DFT results

- 2H-WSe2 (P63/mmc): r2SCAN+rVV10 (remark: without LO-TO splitting) highest phonon wavenumber at q = 0 (without LO–TO splitting) 309 cm-1; vs measured: highest zone-centre phonon = 310 cm⁻¹ (resonant Raman scattering)